Simulation summary

At the GFN1-xTB (tight binding) level, WS<sub>2</sub> [P6<sub>3</sub>/mmc] (under biaxial strain of +3% in the (0001) plane) shows a volume per atom of 17.9 Å^3/atom. Experimentally, unstrained WS2 (P63/mmc) has a volume of 17.68 Å³/atom (diffraction).

According to PET-MAD-S 1.6 (machine-learned potential), LaRu<sub>2</sub>Cd<sub>2</sub>B [P4/mmm] (under biaxial strain of +3% in the (001) plane) has a volume per atom of 18.8 Å^3/atom.

At the PBE level, SnSrHf<sub>2</sub>O<sub>6</sub> [Amm2] shows a volume per atom of 14.5 Å^3/atom.

According to PBE, Ba<sub>3</sub>BPO<sub>3</sub> [P6<sub>3</sub>/mmc] (under biaxial strain of -1% in the (0001) plane) has a volume per atom of 23.2 Å^3/atom. In experiments on unstrained Ba3BPO3 (P63/mmc), the volume is 22.13 Å³/atom (diffraction).

At the r2SCAN+D3(BJ) level, MoSTe [R3m] (-0.8% biaxial strain in the (0001) plane) shows a volume per atom of 21.0 Å^3/atom.

According to PET-OMAD-S (machine-learned potential), Sr2NbTiO6 [P4/mmm] (at 3 GPa) has a volume per atom of 12.2 Å^3/atom.

At the PET-OMat-S (machine-learned potential) level, CoFe [R-3m] shows a volume per atom of 11.3 Å^3/atom. In experiments on CoFe (Pm-3m), the volume is 11.66 Å³/atom (diffraction).

According to CHGNet 0.3.0 (machine-learned potential), KCuZrS<sub>3</sub> [Cmcm] (under biaxial strain of +2% in the (100) plane) has a volume per atom of 22.7 Å^3/atom.

At the PET-MAD-S 1.6 (machine-learned potential) level, ScInGaN<sub>3</sub> [P3m1] (+0.75% strain applied along the [1-100] axis) shows a volume per atom of 13.8 Å^3/atom.

According to SevenNet-l3i5+D3(BJ) (machine-learned potential), In<sub>6</sub>WO<sub>12</sub> [R-3] (+0.5% strain applied along the [1-100] axis) has a volume per atom of 12.7 Å^3/atom. In the lab, unstrained In6WO12 (R-3) shows a volume of 12.19 Å³/atom (diffraction).

According to optB88-vdW, tetragonal BiOBr [P4/nmm] has a volume per atom of 22.0 Å^3/atom. In experiments on it, the volume is 20.64 Å³/atom (diffraction).

At the r²SCAN level, In<sub>4</sub>AlPAs<sub>4</sub> [Cm] shows a volume per atom of 26.6 Å^3/atom.

According to PBEsol, HMnO<sub>2</sub> [I4/m] has a volume per atom of 10.6 Å^3/atom. Measurements on HMnO2 (Pnma) find a volume of 8.72 Å³/atom (diffraction).

According to SevenNet-l3i5 (machine-learned potential), CaCdO2 [P4/mmm] has a volume per atom of 13.9 Å^3/atom.

At the PET-MAD-S 1.6 (machine-learned potential) level, SrCaF<sub>4</sub> [P4/nmm] shows a volume per atom of 14.8 Å^3/atom.

At the optB88-vdW level, TaNbMoP3 [Amm2] shows a volume per atom of 15.7 Å^3/atom.

At the PET-OMat-S (machine-learned potential) level, Fe<sub>3</sub>TlS<sub>3</sub> [P6<sub>3</sub>/m] shows a volume per atom of 19.2 Å^3/atom.

At the PBEsol level, SnGe [P6<sub>3</sub>mc] shows a volume per atom of 28.4 Å^3/atom.

At the r²SCAN level, K<sub>2</sub>Sn<sub>2</sub>Se<sub>5</sub> [C2/c] (pressure: 3 GPa) shows a volume per atom of 27.6 Å^3/atom.

According to PBEsol, SnGeTe<sub>2</sub> [R-3m] (under biaxial strain of -1% in the (11-20) plane) has a volume per atom of 27.9 Å^3/atom.

According to PBE, Pb₂HfNbO₆ [P4/mmm] has a volume per atom of 14.1 Å^3/atom.

According to PBEsol, MgW [Cmmm] (under biaxial strain of -3% in the (010) plane) has a volume per atom of 16.0 Å^3/atom. Experiment gives unstrained MgW (P2/c) a volume of 32.58 Å³/atom (diffraction).

According to LDA, zinc-blende AlSb has a volume per atom of 28.5 Å^3/atom. In experiments on AlSb (F-43m), the volume is 28.86 Å³/atom (diffraction).

According to PBE, wurtzite InAs [P6<sub>3</sub>mc] has a volume per atom of 29.6 Å^3/atom. Experimentally, InAs (F-43m) has a volume of 27.79 Å³/atom (diffraction).